Computed values

hexagonal CuS by rVV10 -> calculated band-gap energy 0.00 eV
Zn2MoO7Se in P21, monoclinic by PBE+D3 (remark: D3 may have made this false) -> calculated band-gap energy 3.69 eV
cesium erbium zinc telluride (CsErZnTe3) in Cmcm, orthorhombic by PBE0 (remark: 4f levels left out) -> calculated band-gap energy 2.80 eV; vs lab value: band gap = 2.12 eV (approximate value)
potassium niobium oxide (K4Nb6O17) in Pna21, orthorhombic by PBE0 -> calculated band-gap energy 5.15 eV; vs lab value: band gap = 3.5 eV (layered compound)
KBO2 in R-3c, rhombohedral by r2SCAN0 -> calculated band-gap energy 7.01 eV
zirconium tungsten oxide (ZrW2O8) in P213, cubic, on the r2SCAN structure by an optimally tuned hybrid with spin-orbit coupling -> calculated band-gap energy 6.23 eV; vs lab value: band gap = 4.0 eV (powder)
SmCsGeSe4 in P212121, orthorhombic, on the r2SCAN+rVV10 structure by PBE0 (remark: 4f levels left out) -> calculated band-gap energy 3.26 eV; vs lab value: band gap = 2.2 eV
potassium indium selenide (KInSe2) in C2/c, monoclinic by HSE06+D3 (remark: it relaxed far from the starting structure) -> calculated band-gap energy 2.53 eV; vs lab value: KInSe2 (C2/c): optical gap = 2.71 eV (at an unstated temperature, from a Tauc plot of absorption, on a film)
PrLuSe3 in Cmcm, on the r2SCAN+rVV10 structure by HSE06 (remark: 4f levels left out) -> calculated band-gap energy 1.08 eV; vs lab value: band gap = 1.56 eV (powder, diffuse reflectance)
gallium niobium sulfide (GaNb4S8) in F-43m, cubic by vdW-DF3-opt2 -> calculated band-gap energy 0.00 eV; vs lab value: band gap = 0.13 eV (cubic lacunar spinel, single crystal, 300 K, infrared reflectivity)
orthorhombic BaH2 by r2SCANh -> calculated band-gap energy 3.91 eV
perite BiPbO2Cl by HSE06+D3 -> calculated band-gap energy 2.98 eV; vs lab value: optical gap = 2.45 eV (at an unstated temperature, by diffuse reflectance, on a powder)